Calculated properties

HSE06 gives monoclinic PbCd₃S₄ [Pm] a computed widest DOS gap near the Fermi level EF of 1.667 eV and a computed gap between the highest occupied and lowest unoccupied levels of 1.667 eV.

PBEsol predicts that a 2D sheet of MgTeMoO₆ has a valence band maximum below the vacuum level of 7.94 eV.

HSE06 gives the neutral point defect V_I (6-fold site) in orthorhombic Ba₄BiI₅ [Immm] (30-atom cell) a computed widest DOS gap near the Fermi level EF of 1.106 eV, a computed gap between the highest occupied and lowest unoccupied levels of 0.644 eV, a net spin magnetisation per cell of 1 μ_B and a maximum spin magnetic moment on a single atom of 0.076 μ_B.

r²SCAN gives the point defect Si_O in LiNbO3-type lithium metatantalate (1 in 24) a substitutional energy of 9.57 eV.

r²SCAN gives ScPd4ZnIn2 [Immm] a heat of formation of -0.69 eV atom⁻¹.

HSE06 gives trigonal RbLi₂AcBi₂(112̄0) surface [P3̄m1] (7.3 Å film) a computed band gap of 0.98 eV.

HSE12s predicts that monoclinic PbSnSSe(010) surface [P2₁/m] (6.3 Å film) has a computed lowest direct band-gap energy E_dir of 1.323 eV.

r2SCAN+D3(BJ) predicts that tetragonal Ta₄Mo(100) surface [I4/m] (10.9 Å film) has a surface energy per unit area of 3.52 J/m2.

r²SCAN gives tetragonal Ba₂LaAu(110) surface [P4mm] (11.1 Å film) a surface energy per unit area of 0.44 J/m2.

HSE06 gives the neutral point defect V_Si in tetragonal YOs₂Si₂ [I4/mmm] (25-atom cell) a DOS within ~0.4 eV of EF of 0.438 states/eV per atom.

PBEsol+SOC predicts that CrI3 [P-31m] has a maximum spin magnetic moment on a single atom of 3.004 μ_B and a maximum absolute local orbital moment of 0.081 μ_B. As measured, CrI3 (R-3) has an ordered moment of 3 μB (for Cr, 4 K, neutron powder diffraction).

r²SCAN gives Y substituting for Ti (15-fold site) in Ti5Sn3 [P63/mcm] (1 in 20) a unit-cell parameter a of 8.061 Å, a unit-cell parameter c of 5.466 Å, a ⟨d⟩ from the doped site to its 15 NNs of 3.296 Å and a change in cell volume per atom of 2.039 %.

r2SCAN+SOC predicts that the point defect Zr_Y in monoclinic Y₂Al₃Si₂ [C2/m] (1 in 8) (remark: doubtful: it includes the strain energy of another functional's geometry) has a substitutional energy of 0.21 eV.

PBEsol predicts that the (11-20) surface of Dy2O2S [P-3m1] (3.8 Å film) has a DOS within ~0.2 eV of EF of 2.573 states/eV per atom, a spin polarisation of the electronic states near the Fermi level of -100 % and a maximum spin magnetic moment on a single atom of 4.742 μ_B.

PBEsol predicts that hexagonal MnFe₂Ni [P6̄m2] (remark: doubtful) has a unit-cell parameter a of 2.444 Å, a unit-cell parameter c of 7.849 Å, a calculated density of 9.219 g/cm3, an average nearest-neighbor distance of 2.392 Å and a separation of the closest pair of atoms of 2.375 Å.

LDA (VWN) gives monoclinic PbGeSe₂ [Cm] (remark: doubtful: it includes the strain energy of another functional's geometry) an E_mix (ref. GeSe and PbSe, both R3̄m) of 39.07 meV/atom.